Simulation summary

1. Hf2Ga3 (P-1, triclinic): DFT (r2SCAN) volume 17.9 Å³/atom; vs observed: Hf2Ga3 (Fdd2): volume 17.53 Å³/atom (diffraction)